DFT results

Crystal  Symmetry  experimental value  Theory  Remark  Result
MnV2O5  Cmcm  -  DFT-HSE06  without scattering by spins  phonon thermal conductivity along a at room temperature from the BTE with HSE06 force constants 9.33 W/m-K; κ_ph,b (300 K, HSE06 BTE) 8.38 W/m-K; lattice thermal conductivity along the c axis at room temperature (BTE, HSE06) 9.35 W/m-K; average isotopically pure lattice thermal conductivity at room temperature (BTE, HSE06) 9.02 W/m-K; maximum directional lattice thermal conductivity κ_lat at room temperature (BTE with HSE06 force constants) 9.35 W/m-K
Mg2Al3CrS8  R-3m  -  DFT-HSE06  without scattering by spins  phonon thermal conductivity along a at room temperature from the BTE with HSE06 force constants 12.13 W/m-K; κ_ph,b (300 K, HSE06 BTE) 12.13 W/m-K; lattice thermal conductivity along the c axis at room temperature (BTE, HSE06) 14.41 W/m-K; average isotopically pure lattice thermal conductivity at room temperature (BTE, HSE06) 13.02 W/m-K; maximum directional lattice thermal conductivity κ_lat at room temperature (BTE with HSE06 force constants) 14.41 W/m-K
ordered Cd0.5Zn0.5Te  I-42d  Cd0.5Zn0.5Te (alloy, F-43m): thermal conductivity 2.473 W/(m K) (295 K, photopyroelectric diffusivity and effusivity)  DFT-HSE06  -  phonon thermal conductivity along a at room temperature from the BTE with HSE06 force constants 6.07 W/m-K; κ_ph,b (300 K, HSE06 BTE) 6.07 W/m-K; lattice thermal conductivity along the c axis at room temperature (BTE, HSE06) 5.73 W/m-K; κ-weighted median phonon MFP (HSE06, BTE, 300 K) 154.9 nm; average isotopically pure lattice thermal conductivity at room temperature (BTE, HSE06) 6.07 W/m-K; four-phonon scattering rate normalized to the total rate for heat-carrying phonons at room temperature (BTE at the HSE06 level) 17.0 %
Sc6TeO12  R-3  -  DFT-HSE06  -  phonon thermal conductivity along a at room temperature from the BTE with HSE06 force constants 7.07 W/m-K; κ_ph,b (300 K, HSE06 BTE) 7.07 W/m-K; lattice thermal conductivity along the c axis at room temperature (BTE, HSE06) 9.61 W/m-K; κ-weighted median phonon MFP (HSE06, BTE, 300 K) 57.3 nm; average isotopically pure lattice thermal conductivity at room temperature (BTE, HSE06) 7.93 W/m-K; four-phonon scattering rate normalized to the total rate for heat-carrying phonons at room temperature (BTE at the HSE06 level) 13.3 %
Bi4ZnO9  P2/c  -  DFT-HSE06  -  phonon thermal conductivity along a at room temperature from the BTE with HSE06 force constants 1.56 W/m-K; κ_ph,b (300 K, HSE06 BTE) 1.29 W/m-K; lattice thermal conductivity along the c axis at room temperature (BTE, HSE06) 1.76 W/m-K; κ-weighted median phonon MFP (HSE06, BTE, 300 K) 9.3 nm; average isotopically pure lattice thermal conductivity at room temperature (BTE, HSE06) 1.53 W/m-K; four-phonon scattering rate normalized to the total rate for heat-carrying phonons at room temperature (BTE at the HSE06 level) 12.7 %
BeGeAs2  I-42d  -  DFT-HSE06  -  phonon thermal conductivity along a at room temperature from the BTE with HSE06 force constants 50.96 W/m-K; κ_ph,b (300 K, HSE06 BTE) 50.96 W/m-K; lattice thermal conductivity along the c axis at room temperature (BTE, HSE06) 49.87 W/m-K; κ-weighted median phonon MFP (HSE06, BTE, 300 K) 508.4 nm; average isotopically pure lattice thermal conductivity at room temperature (BTE, HSE06) 53.49 W/m-K; four-phonon scattering rate normalized to the total rate for heat-carrying phonons at room temperature (BTE at the HSE06 level) 5.9 %
BaLu2O4  Cmcm  -  DFT-HSE06  -  phonon thermal conductivity along a at room temperature from the BTE with HSE06 force constants 9.27 W/m-K; κ_ph,b (300 K, HSE06 BTE) 5.96 W/m-K; lattice thermal conductivity along the c axis at room temperature (BTE, HSE06) 5.62 W/m-K; κ-weighted median phonon MFP (HSE06, BTE, 300 K) 24.8 nm; average isotopically pure lattice thermal conductivity at room temperature (BTE, HSE06) 6.96 W/m-K; four-phonon scattering rate normalized to the total rate for heat-carrying phonons at room temperature (BTE at the HSE06 level) 7.0 %
ScAsTe  Pnma  -  DFT-HSE06  -  phonon thermal conductivity along a at room temperature from the BTE with HSE06 force constants 4.84 W/m-K; κ_ph,b (300 K, HSE06 BTE) 6.47 W/m-K; lattice thermal conductivity along the c axis at room temperature (BTE, HSE06) 4.07 W/m-K; κ-weighted median phonon MFP (HSE06, BTE, 300 K) 29.9 nm; average isotopically pure lattice thermal conductivity at room temperature (BTE, HSE06) 5.19 W/m-K; four-phonon scattering rate normalized to the total rate for heat-carrying phonons at room temperature (BTE at the HSE06 level) 3.7 %
CuAlSeS  I212121  -  DFT-HSE06  -  phonon thermal conductivity along a at room temperature from the BTE with HSE06 force constants 4.99 W/m-K; κ_ph,b (300 K, HSE06 BTE) 4.63 W/m-K; lattice thermal conductivity along the c axis at room temperature (BTE, HSE06) 5.09 W/m-K; κ-weighted median phonon MFP (HSE06, BTE, 300 K) 141.2 nm; average isotopically pure lattice thermal conductivity at room temperature (BTE, HSE06) 4.94 W/m-K; four-phonon scattering rate normalized to the total rate for heat-carrying phonons at room temperature (BTE at the HSE06 level) 13.9 %
BaSrFe4O8  P-31m  -  DFT-HSE06  without scattering by spins  phonon thermal conductivity along a at room temperature from the BTE with HSE06 force constants 1.47 W/m-K; κ_ph,b (300 K, HSE06 BTE) 1.47 W/m-K; lattice thermal conductivity along the c axis at room temperature (BTE, HSE06) 1.11 W/m-K; average isotopically pure lattice thermal conductivity at room temperature (BTE, HSE06) 1.35 W/m-K; maximum directional lattice thermal conductivity κ_lat at room temperature (BTE with HSE06 force constants) 1.47 W/m-K
Li5NbO5  C2/m  -  DFT-HSE06  -  phonon thermal conductivity along a at room temperature from the BTE with HSE06 force constants 2.31 W/m-K; κ_ph,b (300 K, HSE06 BTE) 5.30 W/m-K; lattice thermal conductivity along the c axis at room temperature (BTE, HSE06) 2.52 W/m-K; κ-weighted median phonon MFP (HSE06, BTE, 300 K) 5.5 nm; average isotopically pure lattice thermal conductivity at room temperature (BTE, HSE06) 3.40 W/m-K; four-phonon scattering rate normalized to the total rate for heat-carrying phonons at room temperature (BTE at the HSE06 level) 19.2 %
yttria  R-3c  Y2O3 (Ia-3): thermal conductivity 12.8 W/(m K) (295 K), thermal conductivity 14 W/(m K) (293 K)  DFT-HSE06  -  phonon thermal conductivity along a at room temperature from the BTE with HSE06 force constants 13.00 W/m-K; κ_ph,b (300 K, HSE06 BTE) 13.00 W/m-K; lattice thermal conductivity along the c axis at room temperature (BTE, HSE06) 12.17 W/m-K; κ-weighted median phonon MFP (HSE06, BTE, 300 K) 89.8 nm; average isotopically pure lattice thermal conductivity at room temperature (BTE, HSE06) 12.72 W/m-K; four-phonon scattering rate normalized to the total rate for heat-carrying phonons at room temperature (BTE at the HSE06 level) 3.0 %
Mg4Sb2O9  P-3c1  -  DFT-HSE06  -  phonon thermal conductivity along a at room temperature from the BTE with HSE06 force constants 9.76 W/m-K; κ_ph,b (300 K, HSE06 BTE) 9.76 W/m-K; lattice thermal conductivity along the c axis at room temperature (BTE, HSE06) 10.31 W/m-K; κ-weighted median phonon MFP (HSE06, BTE, 300 K) 62.5 nm; average isotopically pure lattice thermal conductivity at room temperature (BTE, HSE06) 10.08 W/m-K; four-phonon scattering rate normalized to the total rate for heat-carrying phonons at room temperature (BTE at the HSE06 level) 2.5 %
triclinic nickel metavanadate  -  -  DFT-HSE06  without scattering by spins  phonon thermal conductivity along a at room temperature from the BTE with HSE06 force constants 4.61 W/m-K; κ_ph,b (300 K, HSE06 BTE) 4.34 W/m-K; lattice thermal conductivity along the c axis at room temperature (BTE, HSE06) 4.56 W/m-K; average isotopically pure lattice thermal conductivity at room temperature (BTE, HSE06) 4.46 W/m-K; maximum directional lattice thermal conductivity κ_lat at room temperature (BTE with HSE06 force constants) 5.52 W/m-K
cadmium orthogermanate  Imma  -  DFT-HSE06  -  phonon thermal conductivity along a at room temperature from the BTE with HSE06 force constants 5.30 W/m-K; κ_ph,b (300 K, HSE06 BTE) 5.87 W/m-K; lattice thermal conductivity along the c axis at room temperature (BTE, HSE06) 6.51 W/m-K; κ-weighted median phonon MFP (HSE06, BTE, 300 K) 54.4 nm; average isotopically pure lattice thermal conductivity at room temperature (BTE, HSE06) 5.95 W/m-K; four-phonon scattering rate normalized to the total rate for heat-carrying phonons at room temperature (BTE at the HSE06 level) 6.0 %
LiTa3O8  C2/c  -  DFT-HSE06  -  phonon thermal conductivity along a at room temperature from the BTE with HSE06 force constants 2.53 W/m-K; κ_ph,b (300 K, HSE06 BTE) 2.52 W/m-K; lattice thermal conductivity along the c axis at room temperature (BTE, HSE06) 3.41 W/m-K; κ-weighted median phonon MFP (HSE06, BTE, 300 K) 17.1 nm; average isotopically pure lattice thermal conductivity at room temperature (BTE, HSE06) 2.82 W/m-K; four-phonon scattering rate normalized to the total rate for heat-carrying phonons at room temperature (BTE at the HSE06 level) 10.5 %
MgP2  Pna2_1  -  DFT-HSE06  -  phonon thermal conductivity along a at room temperature from the BTE with HSE06 force constants 11.73 W/m-K; κ_ph,b (300 K, HSE06 BTE) 13.11 W/m-K; lattice thermal conductivity along the c axis at room temperature (BTE, HSE06) 16.14 W/m-K; κ-weighted median phonon MFP (HSE06, BTE, 300 K) 134.0 nm; average isotopically pure lattice thermal conductivity at room temperature (BTE, HSE06) 13.81 W/m-K; four-phonon scattering rate normalized to the total rate for heat-carrying phonons at room temperature (BTE at the HSE06 level) 7.1 %
chalcopyrite magnesium silicon arsenide  I-42d  -  DFT-HSE06  -  phonon thermal conductivity along a at room temperature from the BTE with HSE06 force constants 19.98 W/m-K; κ_ph,b (300 K, HSE06 BTE) 19.98 W/m-K; lattice thermal conductivity along the c axis at room temperature (BTE, HSE06) 19.94 W/m-K; κ-weighted median phonon MFP (HSE06, BTE, 300 K) 228.5 nm; average isotopically pure lattice thermal conductivity at room temperature (BTE, HSE06) 20.20 W/m-K; four-phonon scattering rate normalized to the total rate for heat-carrying phonons at room temperature (BTE at the HSE06 level) 10.8 %
RbGeB3O7  Pna2_1  -  DFT-HSE06  -  phonon thermal conductivity along a at room temperature from the BTE with HSE06 force constants 1.38 W/m-K; κ_ph,b (300 K, HSE06 BTE) 1.03 W/m-K; lattice thermal conductivity along the c axis at room temperature (BTE, HSE06) 1.50 W/m-K; κ-weighted median phonon MFP (HSE06, BTE, 300 K) 20.5 nm; average isotopically pure lattice thermal conductivity at room temperature (BTE, HSE06) 1.33 W/m-K; four-phonon scattering rate normalized to the total rate for heat-carrying phonons at room temperature (BTE at the HSE06 level) 19.4 %
SrRh2O4  Pnma  -  DFT-HSE06  -  phonon thermal conductivity along a at room temperature from the BTE with HSE06 force constants 14.84 W/m-K; κ_ph,b (300 K, HSE06 BTE) 50.18 W/m-K; lattice thermal conductivity along the c axis at room temperature (BTE, HSE06) 14.10 W/m-K; κ-weighted median phonon MFP (HSE06, BTE, 300 K) 58.4 nm; average isotopically pure lattice thermal conductivity at room temperature (BTE, HSE06) 26.63 W/m-K; four-phonon scattering rate normalized to the total rate for heat-carrying phonons at room temperature (BTE at the HSE06 level) 3.7 %
wurtzite zinc(II) selenide  P6_3mc  ZnSe (F-43m): thermal conductivity 18 W/(m K) (300 K, CVD material); ZnSe (sphalerite, F-43m): thermal conductivity 19 W/(m K)  DFT-HSE06  -  phonon thermal conductivity along a at room temperature from the BTE with HSE06 force constants 16.21 W/m-K; κ_ph,b (300 K, HSE06 BTE) 16.21 W/m-K; lattice thermal conductivity along the c axis at room temperature (BTE, HSE06) 17.11 W/m-K; κ-weighted median phonon MFP (HSE06, BTE, 300 K) 96.2 nm; average isotopically pure lattice thermal conductivity at room temperature (BTE, HSE06) 17.52 W/m-K; four-phonon scattering rate normalized to the total rate for heat-carrying phonons at room temperature (BTE at the HSE06 level) 16.2 %
MgHgTe2  R3m  -  DFT-HSE06  -  phonon thermal conductivity along a at room temperature from the BTE with HSE06 force constants 2.79 W/m-K; κ_ph,b (300 K, HSE06 BTE) 2.79 W/m-K; lattice thermal conductivity along the c axis at room temperature (BTE, HSE06) 2.01 W/m-K; κ-weighted median phonon MFP (HSE06, BTE, 300 K) 58.1 nm; average isotopically pure lattice thermal conductivity at room temperature (BTE, HSE06) 2.55 W/m-K; four-phonon scattering rate normalized to the total rate for heat-carrying phonons at room temperature (BTE at the HSE06 level) 28.0 %
Cd2ZnSe2S  Cmc21  -  DFT-HSE06  -  phonon thermal conductivity along a at room temperature from the BTE with HSE06 force constants 5.89 W/m-K; κ_ph,b (300 K, HSE06 BTE) 6.32 W/m-K; lattice thermal conductivity along the c axis at room temperature (BTE, HSE06) 6.43 W/m-K; κ-weighted median phonon MFP (HSE06, BTE, 300 K) 283.5 nm; average isotopically pure lattice thermal conductivity at room temperature (BTE, HSE06) 6.31 W/m-K; four-phonon scattering rate normalized to the total rate for heat-carrying phonons at room temperature (BTE at the HSE06 level) 17.4 %
sphalerite (zinc sulphide)  -  thermal conductivity 27 W/(m K) (cubic, single crystal, undoped), thermal conductivity 27 W/(m K) (m-ZnS grade)  DFT-HSE06  -  phonon thermal conductivity along a at room temperature from the BTE with HSE06 force constants 35.43 W/m-K; κ_ph,b (300 K, HSE06 BTE) 35.43 W/m-K; lattice thermal conductivity along the c axis at room temperature (BTE, HSE06) 35.43 W/m-K; κ-weighted median phonon MFP (HSE06, BTE, 300 K) 306.1 nm; average isotopically pure lattice thermal conductivity at room temperature (BTE, HSE06) 39.48 W/m-K; four-phonon scattering rate normalized to the total rate for heat-carrying phonons at room temperature (BTE at the HSE06 level) 17.5 %